DFT results

crystal; space group; system; experiment; functional; remark; result
Hf2ZrSnSe8 (hafnium zirconium tin selenide); P3m1, No. 156; indium incorporated on the tin sublattice, 1/4 substitution; -; HSE06+D3(BJ); -; "calculated widest gap near the Fermi level 0.878 eV; calculated gap between filled and empty levels 0.000 eV; largest spin moment on one atom 0.120 μB"
chalcopyrite cadmium silicon diphosphide; -; antimony incorporated on the phosphorus sublattice, 1/16 substitution; undoped CdSiP2 (I-42d): band gap 2.2 eV; HSE06; -; "calculated widest gap near the Fermi level 1.876 eV; calculated gap between filled and empty levels 1.876 eV"
Cu3NbS2Te2; Cmm2, No. 35; selenium incorporated on the sulfur sublattice, 1/8 substitution; -; r2SCANh; -; "calculated widest gap near the Fermi level 1.728 eV; calculated gap between filled and empty levels 1.728 eV"
In2GaP2As; Pm, No. 6; neutral indium vacancy (site 1 of 4), supercell of 24 atoms; -; revM06; doubtful: the moment doesn't fit the electron count, so bands are partly filled on this k-mesh; "calculated widest gap near the Fermi level 0.365 eV; calculated gap between filled and empty levels 0.000 eV; net spin moment of the cell 1.499 μB; largest spin moment on one atom 0.342 μB"
KIn5S8 (potassium indium sulfide); C2/m, No. 12; neutral indium vacancy (site 3 of 3), supercell of 28 atoms; -; HSE03; doubtful: the cell, or its vacuum, may be too small for this result; "calculated widest gap near the Fermi level 1.368 eV; calculated gap between filled and empty levels 0.607 eV; largest spin moment on one atom 0.295 μB"
ZnMn2SnO6; R3; neutral Mn vacancy (site 1 of 2), 40-atom cell; -; SCAN0; doubtful; calculated widest gap near the Fermi level 0.968 eV
K2Na2SeTe; P4mm; Rb substituting for Na, 1 in 8; -; HSE06; -; "calculated widest gap near the Fermi level 2.566 eV; calculated gap between filled and empty levels 2.566 eV"
Cd3ZnSeTe3; Pm, No. 6; -; -; LDA; -; "calculated widest gap near the Fermi level 0.528 eV; calculated gap between filled and empty levels 0.528 eV"
zinc orthosilicate-V; Imma, No. 74; copper incorporated on the zinc sublattice (site 2 of 3), 1/8 substitution; undoped Zn2SiO4 (willemite, R-3): band gap 5.4 eV; r2SCAN0; -; "calculated widest gap near the Fermi level 5.084 eV; calculated gap between filled and empty levels 5.084 eV; net spin moment of the cell 1 μB; largest spin moment on one atom 0.817 μB"
Ag2In2GeO6; C2/m, No. 12; nitrogen incorporated on the oxygen sublattice (4-fold site), 1/18 substitution; -; WC; -; "calculated widest gap near the Fermi level 0.702 eV; calculated gap between filled and empty levels 0.000 eV"
Mg2CdZnTe4 (magnesium cadmium zinc telluride); I-42m, No. 121; -; -; optB86b-vdW; -; "calculated widest gap near the Fermi level 1.446 eV; calculated gap between filled and empty levels 1.446 eV"
scheelite lutetium vanadate; -; strontium incorporated on the lutetium sublattice, 1/4 substitution; undoped LuVO4 (I41/amd): band gap 3.76 eV (optical absorption); HSE06; -; "calculated widest gap near the Fermi level 3.448 eV; calculated gap between filled and empty levels 0.315 eV; net spin moment of the cell 1 μB; largest spin moment on one atom 0.301 μB"
GaAl6N7; Imm2; -; -; WC; -; "calculated widest gap near the Fermi level 3.042 eV; calculated gap between filled and empty levels 3.042 eV"
Cs2ZrO3 (cesium metazirconate); Cmcm, No. 63; scandium incorporated on the zirconium sublattice, 1/6 substitution; -; r2SCAN+D3(BJ); -; "calculated widest gap near the Fermi level 4.160 eV; calculated gap between filled and empty levels 0.222 eV"
In2Al6P5As3; P3m1, No. 156; neutral phosphorus vacancy (site 1 of 5), supercell of 48 atoms; -; HSE06; -; "calculated widest gap near the Fermi level 0.298 eV; calculated gap between filled and empty levels 0.000 eV; largest spin moment on one atom 0.073 μB"
MgV2O6 (magnesium metavanadate); C2/m, No. 12; phosphorus incorporated on the oxygen sublattice (5-fold site), 1/36 substitution; -; r2SCAN; -; "calculated widest gap near the Fermi level 1.271 eV; calculated gap between filled and empty levels 0.423 eV"
Bi2Se3 (dibismuth triselenide); P-1, No. 2; -; Bi2Se3 (tetradymite, R-3m): band gap 0.27 eV (298 K); r2SCAN; -; "calculated widest gap near the Fermi level 1.290 eV; calculated gap between filled and empty levels 1.290 eV"
TiSi3O8; P3, No. 143; -; -; HSEsol; -; "calculated widest gap near the Fermi level 6.096 eV; calculated gap between filled and empty levels 6.096 eV"
alpha-PbO2-type titanium(IV) oxide; -; -; TiO2 (Pbcn): optical gap 3.18 eV (nanostructure, roughly, taken as an indirect gap, at an unstated temperature, by EELS and diffuse reflectance, on a nanocrystalline powder); B1WC; -; "calculated widest gap near the Fermi level 4.113 eV; calculated gap between filled and empty levels 4.113 eV"
Ge8SSe6Te; P1, No. 1; neutral germanium vacancy (site 4 of 8), supercell of 32 atoms; -; HSE06; -; "calculated widest gap near the Fermi level 0.314 eV; calculated gap between filled and empty levels 0.000 eV"
tetragonal lead(II) titanate; P4mm, No. 99; antimony incorporated on the lead sublattice, 1/8 substitution; -; r2SCAN+rVV10; doubtful; calculated widest gap near the Fermi level 2.054 eV
YAgS2 (yttrium silver sulfide); P3m1, No. 156; neutral antisite yttrium on the silver sublattice, supercell of 36 atoms; -; AM05; -; "calculated widest gap near the Fermi level 1.947 eV; calculated gap between filled and empty levels 0.000 eV"
LiSO3F (lithium fluorosulfate); C2/m, No. 12; nickel incorporated on the lithium sublattice, 1/8 substitution; -; HSE06; -; "calculated widest gap near the Fermi level 3.421 eV; calculated gap between filled and empty levels 3.421 eV; net spin moment of the cell 1 μB; largest spin moment on one atom 0.960 μB"
ScIn3Al4N8 (scandium indium aluminum nitride); C2, No. 5; carbon incorporated on the nitrogen sublattice (site 1 of 4), 1/16 substitution; -; r2SCANh; -; "calculated widest gap near the Fermi level 1.047 eV; calculated gap between filled and empty levels 0.953 eV; net spin moment of the cell 1 μB; largest spin moment on one atom 0.309 μB"